Computed values

[GAM] LaPdMnGe2 [I-4m2]: average volume per atom = 20.1 A^3/atom
[BEEF-vdW] CaCu2Te2 [P-3m1]: average volume per atom = 25.0 A^3/atom
[HSE12s] Ti3SnO8 [Immm]: average volume per atom = 10.6 A^3/atom
[DFT-HSE06] ZrTiP2O [C2/m]: average volume per atom = 17.2 A^3/atom
[DFT-r2SCAN] Sr2SnSiO6 [P21]: average volume per atom = 15.4 A^3/atom
[DFT (LDA)] K2NaInI4 [P2/m], -0.75% uniaxial strain along [010]: average volume per atom = 37.6 A^3/atom
[mBEEF] SrAgSb [P63/mmc]: average volume per atom = 28.8 A^3/atom; vs measured: volume 27.93 Å³/atom (diffraction)
[DFT-r2SCAN] LiAgPtSn [F-43m]: average volume per atom = 16.8 A^3/atom
[DFT-r2SCAN] hexagonal perovskite BaNiO3, (10-10) biaxial strain, ε = -0.75%: average volume per atom = 13.1 A^3/atom; vs measured: unstrained BaNiO3 (P63/mmc): volume 13.20 Å³/atom (diffraction)
[DFT-HSE06] Pb2ZnSe3 [Cc]: average volume per atom = 30.2 A^3/atom
[HSE03] BaAlGeF [P4/nmm]: average volume per atom = 22.2 A^3/atom
[DFT (LDA)] wurtzite BSb: average volume per atom = 17.2 A^3/atom
[DFT-PBEsol] Zr2AgIn [Pmmm]: average volume per atom = 20.2 A^3/atom
[DFT-PBEsol] GeSSe [Cc]: average volume per atom = 25.3 A^3/atom
[PET-MAD-S 1.6 (machine-learned potential)] HfZrO4 [P-4m2], at p = 10 GPa: average volume per atom = 10.7 A^3/atom
[MACE-MPA-0 (machine-learned potential)] TiZn2Si [P4/mmm], (001) biaxial strain, ε = +2%: average volume per atom = 14.7 A^3/atom
[DFT-HSE06] LaRu2B2 [I4/mmm]: average volume per atom = 16.0 A^3/atom
[DFT-PBEsol] Re3N [P-6m2]: average volume per atom = 12.1 A^3/atom
[DFT-PBEsol] PtAu2 [C2/m], +2.4% [100] uniaxial strain: average volume per atom = 16.3 A^3/atom
[DFT-r2SCAN] TaNbVN3 [P3]: average volume per atom = 10.7 A^3/atom
[DFT (LDA)] RbCa2Cl5 [Immm]: average volume per atom = 25.0 A^3/atom
[DFT-HSE06] TiSi2O6 [P-31m]: average volume per atom = 8.5 A^3/atom
[DFT-PBEsol] CsO3 [P21] (remark: doubtful: it relaxed to a cell whose proportions differ from the given one's by over 8%): average volume per atom = 19.8 A^3/atom
[PET-OMat-S (machine-learned potential)] Be2SnSiAs4 [I-4], (110) biaxial strain, ε = -0.8%: average volume per atom = 20.8 A^3/atom
[rigid-ion Morse (force field)] MgZnO2 [P4/mmm], +1.5% uniaxial strain along [110]: average volume per atom = 9.4 A^3/atom
[vdW-DF-C09] Cs2ZnSnTe4 [I-42m]: average volume per atom = 36.6 A^3/atom
[DFT-PBEsol] In7N3As3Sb [Imm2], -2.4% uniaxial strain along [001]: average volume per atom = 22.6 A^3/atom
[DFT (LDA)] H [I4/mmm], at p = 3 GPa: average volume per atom = 5.8 A^3/atom
[rSCAN] Ge5Si [I-4m2], +0.8% biaxial strain in the (001) plane: average volume per atom = 22.6 A^3/atom
[DFT-r2SCAN] Pt2AuHg3 [P4/mmm], at p = 3 GPa: average volume per atom = 17.9 A^3/atom
[r2SCAN+SOC] TaNbW2C3 [R3m]: average volume per atom = 11.8 A^3/atom
[DFT-PBEsol] anatase TiO2 [I41/amd], +1.6% [001] uniaxial strain: average volume per atom = 11.4 A^3/atom; vs measured: unstrained TiO2 (I41/amd): volume 11.36 Å³/atom (diffraction)